DFT results

crystal, space group, method, volume per atom [A^3/atom], observed
orthorhombic MoWO₆, Amm2, WC, 14.0, -
monoclinic PdPtGeSi, P2₁/m, GGA-PBEsol, 15.4, -
cubic GeTe, -, GGA-PBE, 27.1, volume = 27.27 Å³/atom (diffraction)
chalcopyrite MgSiAs₂, -, r²SCAN, 23.4, -
Cu, Fm-3m, GGA-PBE, 11.9, "volume = 11.49 Å³/atom (180 K, diffraction)"
monoclinic H₁₆AsP₃F₄, Cm, PBE+D3(BJ), 23.4, -
InAlCTe, R3m, GGA-PBEsol, 20.2, -
hexagonal NbTaC₂, P6̄m2, GGA-PBEsol, 11.3, -
monoclinic ScGaInN₃, P2₁, PET-OMat-S+D3(BJ) (machine-learned potential), 13.7, -
monoclinic Th₂SeS₅, Pm, rVV10, 26.8, -
hexagonal WN, P6₃/mmc, PET-MAD-S 1.6 (machine-learned potential), 10.0, WN (P-6m2): volume = 10.23 Å³/atom (diffraction)
BaSrF4, P4/nmm, PET-MAD-S 1.6 (machine-learned potential), 17.9, -
ScInN2, P4/mmm, GGA-PBEsol, 11.9, -
hexagonal SiGe, P6̄m2, r²SCAN+rVV10, 21.2, -
monoclinic Cd₂Mg₂SeS₃, Cm, PET-OMAD-S (machine-learned potential), 24.5, -
orthorhombic AlScN₂, Pmmn, LDA, 9.6, -
cubic SrH₂, Fm3̄m, WC, 16.0, "SrH2 (Pnma): volume = 14.93 Å³/atom (293 K, diffraction)"
tetragonal TiPbCaSrO₆, I4̄, GGA-PBEsol, 12.8, -
Ga2PAs, Cm, GGA-PBE, 22.5, -
galena (PbS), -, revTPSS, 26.4, "volume = 25.86 Å³/atom (120 K, diffraction)"
alpha-cristobalite SiO2, P41212, BKS (force field), 13.2, volume = 14.35 Å³/atom (diffraction)
rhombohedral Ru₂Sc₂CaSr₃O₁₂, R3, GGA-PBE, 12.8, -
monoclinic Ge₈S₄TeSe₃, Cm, rev-vdW-DF2, 22.9, -
rhombohedral Ga₂Li₃, R3̄m, GGA-PBEsol, 15.0, volume = 15.30 Å³/atom (diffraction)
monoclinic MoWS₂Se₂, Pm, PET-OMAD-S+D3(BJ) (machine-learned potential), 17.7, -
cubic In₃Al, Pm3̄m, TPSS, 23.8, -
tetragonal Pb₅SeTe₄, I4/mmm, GGA-PBEsol, 32.5, -
Si5Ge3, P-43m, GFN1-xTB (tight binding), 22.8, -
orthorhombic SnGe, Pmma, GGA-PBE, 30.0, -
rhombohedral Hg₂PBr, R3m, LDA, 27.7, -
monoclinic ZrHfS₄, C2/m, SevenNet-l3i5+D3(BJ) (machine-learned potential), 21.9, -
L12 AlZr₃, -, EAM (force field), 22.4, volume = 21.18 Å³/atom (diffraction)